Ti2Pd2In (P4/mbm); r2SCAN; density: 8.31 g/cm³; energy above competing phases: 8 meV/atom; cohesive energy: 4.53 eV/atom
PbHfS3 (Pnma); r2SCAN; volume: 23.1 Å³ per atom [experiment: volume = 23.40 Å³/atom (diffraction)]